First-principles data

h-BaTiO$_{3}$
functional: HSE
calculated widest gap near the Fermi level: 3.264 eV
calculated gap between filled and empty levels: 3.264 eV
experiment: BaTiO3 (P4mm): band gap 3.2 eV